Crystal & Space group & System & Theory & Remark & Result & lab value \\
\hline
BAl₂N₃ & Cmc2₁ & - & GW (G0W0@r2SCAN) & - & calculated minimum vertical band gap 6.537 eV & - \\
BaRu₂O₆ (barium ruthenium oxide) & P3̄1m & - & SevenNet-l3i5 (machine-learned potential) & - & cell volume per atom 15.2 Å3/atom & - \\
HgSbO₂I & P2₁/m & - & vdW-DF2 & - & formation energy -0.95 eV atom⁻¹ & - \\
KScO₂ (potassium scandium oxide) & P6₃/mmc & lattice parameters set to RbScO₂ values & DD-RSH-CAM & - & calculated electronic band gap 6.74 eV & - \\
YIr & P63/mmc & - & PBEsol+U & - & Fermi-surface average of vF 3.582 10⁵ m/s & - \\
Sn3SSe5 & P3m1 & - & GLLB-SC & - & conduction-band effective mass 0.36 mₑ & - \\
Sc6AlN7 & I4/mmm & - & DFT (r2SCAN) & - & formation energy -2.03 eV atom⁻¹ & - \\
Hf₄ZrN₄ (hafnium zirconium nitride) & I4/m & - & DFT (LDA) & doubtful: it includes the strain energy of another functional's geometry & formation energy -2.01 eV atom⁻¹ & - \\
SnMoS₄ (tin molybdenum sulfide) & Cm & lattice parameters set to SnMoSe₄ values & rVV10 & - & DOS near EF (about ±0.2 eV) 0.453 states/eV per atom & - \\
W2NbS3Se3 & Cm & - & rVV10 & - & formation energy -0.78 eV atom⁻¹ & - \\
cotunnite (PbCl₂) & Pnma & pressurized to 4 GPa & DFT (r2SCAN) & - & bulk modulus K 54 GPa & PbCl2 (Pnma): bulk modulus 34 GPa (powder, high-pressure XRD equation of state) \\
Cu₂ZrSe₃ (copper zirconium selenide) & C2/m & - & PET-OMAD-S+D3(BJ) (machine-learned potential) & - & G_Hill 28.19 GPa; Young's modulus (Voigt–Reuss–Hill average) 73.47 GPa; highest phonon frequency at q = 0 for the cell used in the calculation 280.2 cm^-1; Voigt-Reuss-Hill Poisson ratio ν_VRH 0.303; longitudinal sound velocity vl (polycrystalline) 3.891 km s⁻¹; polycrystalline shear wave velocity 2.069 km s⁻¹ & - \\
Sr2AlVO6 & Fm-3m & - & DFT (PBEsol) & - & G_Hill 118.8 GPa; Young's modulus (Voigt–Reuss–Hill average) 293.8 GPa; elastic constant C11 311.7 GPa; elastic constant C12 122.4 GPa; elastic constant C44 138.4 GPa & - \\
Na₂LiTlI₄ (sodium lithium thallium iodide) & Cmmm & +0.5% isotropic strain within the (010) plane & DFT (LDA) & - & lowest Γ-point phonon frequency excluding acoustic modes (imaginary reported as negative) 32.53 cm^-1; ε∞ (isotropic average) 4.653; n_avg (long-wavelength limit, mean over directions) 2.157 & - \\
BaInAlGe₂ (barium indium aluminum germanide) & P3m1 & - & hybrid DFT (HSE06) & - & lowest Γ-point phonon frequency excluding acoustic modes (imaginary reported as negative) 52.33 cm^-1 & - \\
Cd₂Pb₃S₂Te₃ & R3m & lattice parameters set to Cd₂Hg₃S₂Te₃ values & PET-OMAD-S+D3(BJ) (machine-learned potential) & - & lowest Γ-point phonon frequency excluding acoustic modes (imaginary reported as negative) -30.90 cm^-1 & - \\